Compound & Symmetry & Case & experiment & Theory & Remark & Result \\
\hline
C$_{4}$H$_{12}$Br$_{6}$O$_{4}$Ta$_{2}$ & P$\bar{1}$ & at 1 GPa & C4H12Br6O4Ta2 (P-1) at ambient pressure: volume = 14.38 Å³/atom (100 K, diffraction) & r2SCAN+D3(BJ)-ATM+SOC & - & mean atomic volume 13.8 Å3/atom \\
Ag$_{4}$Co & Ibam & - & - & EAM (force field) & without LO-TO splitting & highest phonon wavenumber at q = 0 (without LO–TO splitting) 291 1/cm \\
Na$_{2}$I$_{3}$BrF$_{2}$ & I4mm & - & - & r2SCAN+D3(BJ) & - & CBM effective mass 1.05 m₀ \\
LiMgPdSn & F$\bar{4}$3m & - & volume = 16.54 Å³/atom (diffraction) & PBEsol & - & mean atomic volume 16.6 Å3/atom \\
cubic BTO & Pm$\bar{3}$m & +1.5% shear, axes [001] and [110] & - & PBEsol & - & ⟨d$_{NN}$⟩ 2.148 Å; distance from barium to the closest atom in its first coordination shell 2.794 Å; d$_{max}$ from Ba to its first coordination shell 2.824 Å \\
Li$_{2}$CdSn & F$\bar{4}$3m & - & - & PBEsol & - & enthalpy of formation -0.36 eV/atom \\
NbSnPtTe$_{6}$ & R3 & - & - & rVV10 & - & calculated energy gap 0.00 eV \\
Pd$_{5}$Ag & C2/m & +2% (001) biaxial strain & - & LDA & - & density of states within about 0.2 eV of the Fermi energy 1.672 states/eV per atom; strain energy 11.46 meV per atom; average in-plane stress (σ$_{xx}$ + σ$_{yy}$)/2 (tensile > 0) 5.953 GPa \\
CsK$_{2}$I$_{3}$ & P$\bar{3}$m1 & - & - & AM05 & - & wavenumber of the lowest-lying optical phonon at the Brillouin zone centre (negative if imaginary) 32.80 1/cm \\
Pb$_{3}$CdSe$_{4}$ & I4/mmm & - & - & LDA & - & enthalpy of formation -0.50 eV/atom \\
AgAuAl$_{2}$O$_{4}$ & P$\bar{6}$m2 & - & - & r2SCAN & - & a 2.890 Å; c lattice constant 12.24 Å; calculated density 7.931 g cm⁻³; ⟨d$_{NN}$⟩ 1.967 Å \\
ScGaBr6 & Fm-3m & - & - & PBEsol & - & CBM effective mass 0.20 m₀ \\
beta-tin monoselenide & Cmcm & - & formation enthalpy = -94.5 kJ/mol (β, 298 K) & rev-vdW-DF2 & - & enthalpy of formation -0.47 eV/atom \\
cinnabar (mercuric sulfide) & P3$_{2}$21 & at 2 GPa & HgS (P3121) at ambient pressure: band gap = 2.0 eV (red form) & DD-r2SCANH & - & calculated energy gap 2.12 eV \\
copper & Fm$\bar{3}$m & - & shear modulus = 44 GPa (approximate value), Young's modulus = 120 GPa (293 K, soft), C11 = 168.4 GPa (fcc), C12 = 121.4 GPa (cubic, single crystal, 298 K), C44 = 75 GPa (single crystal, 300 K), Poisson's ratio = 0.36 (commercially pure) & EAM (force field) & - & G$_{H}$ 47.95 GPa; VRH-averaged elastic modulus E 128.9 GPa; C11 170.0 GPa; C12 121.8 GPa; C44 75.80 GPa; isotropic Poisson ratio (VRH) 0.344 \\
TaNi$_{2}$Si$_{2}$ & I4/mmm & - & - & WC & - & enthalpy of formation -0.55 eV/atom \\
PoBiBr & P3m1 & uniaxial [11$\bar{2}$0] strain of +2% & - & r2SCAN+rVV10 & - & strong optical absorption onset E$_{onset}$ at 10 μm⁻¹ 1.831 eV; spectral reflectance at 589 nm 42.41 %; index of refraction n for 589 nm light 4.564; k at 589 nm 0.861; index of refraction n for 193 nm light 0.673; k at 193 nm 1.285 \\
NaHg & Pm$\bar{3}$m & - & NaHg (Cmcm): formation enthalpy = -45.2 kJ/mol, or -0.234 eV/atom (298 K) & rSCAN & doubtful: it includes the strain energy of another functional's geometry & enthalpy of formation -0.27 eV/atom \\
2H-MoTe2 & P63/mmc & - & smallest direct gap = 1.03 eV (room-temperature photoluminescence) & HSE06 & - & calculated min. direct gap 1.443 eV \\
ordered YSi$_{0.5}$Ge$_{0.5}$ & Amm2 & - & - & r2SCAN & - & mean atomic volume 22.2 Å3/atom \\
TlInF$_{6}$ & R$\bar{3}$ & in the BiInF$_{6}$ lattice & - & PET-MAD-S 1.6 (machine-learned potential) & - & G$_{H}$ 19.89 GPa; VRH-averaged elastic modulus E 42.54 GPa; C11 34.09 GPa; C12 -8.45 GPa; C13 15.01 GPa; C33 70.70 GPa \\
PtPd$_{2}$In & P4/mmm & - & - & PBEsol & - & density of states within about 0.2 eV of the Fermi energy 0.816 states/eV per atom; Fermi velocity averaged over the Fermi surface 3.626 10⁵ m/s; G$_{H}$ 58.11 GPa; VRH-averaged elastic modulus E 158.3 GPa; C11 237.9 GPa; C12 164.0 GPa \\
Ni$_{7}$Sb & Fm$\bar{3}$m & - & - & PET-OMat-S (machine-learned potential) & without LO-TO splitting & highest phonon wavenumber at q = 0 (without LO–TO splitting) 303 1/cm \\
LaScPtFeZn$_{4}$ & Amm2 & - & - & SOGGA & doubtful: it includes the strain energy of another functional's geometry & enthalpy of formation -0.29 eV/atom \\
Sc2Co3Ir3B4 & P6/mmm & - & - & PBEsol & - & mean atomic volume 11.5 Å3/atom \\
Fe$_{5}$Ge & P$\bar{3}$m1 & in the Fe$_{5}$Sn lattice & - & PBEsol & - & density of states within about 0.2 eV of the Fermi energy 0.878 states/eV per atom; electron spin polarization in an energy window around E$_{F}$ -31.57 %; maximum site-projected spin moment 2.498 μB; MCA energy (positive for easy-axis anisotropy) 0.088 meV per atom; E$_{MCA}$/V (easy axis positive) 1.142 MJ/m³; m$_{L}$ (most magnetic element) 0.062 μB \\
InGaAlP$_{3}$ & I4mm & - & - & PBEsol & - & mean atomic volume 18.9 Å3/atom \\
VCrFe$_{4}$Pt$_{18}$ & I4/mmm & -0.8% (001) biaxial strain & - & PBEsol+DMFT & not the ground state & calculated energy gap 0.00 eV \\
Cs$_{2}$KVBr$_{6}$ & Fm$\bar{3}$m & - & - & MS2 & doubtful: it includes the strain energy of another functional's geometry & enthalpy of formation -1.63 eV/atom \\
Pt$_{7}$Ni & Fm$\bar{3}$m & alternating spin-up and spin-down (001) planes & - & PBEsol & - & calculated density 20.31 g cm⁻³; ⟨d$_{NN}$⟩ 2.737 Å \\
Au$_{3}$Si & Pm$\bar{3}$m & - & - & SCAN & - & enthalpy of formation 0.20 eV/atom \\
Ti$_{2}$NbMoC$_{3}$ & Cm & - & - & PET-OMat-S (machine-learned potential) & - & G$_{H}$ 130.1 GPa; VRH-averaged elastic modulus E 326.4 GPa; isotropic Poisson ratio (VRH) 0.254; longitudinal wave speed c$_{L}$ in a polycrystal 7.819 km/s; transverse wave speed c$_{T}$ in a polycrystalline solid 4.490 km/s; Debye temperature from elastic wave velocities 652.5 K \\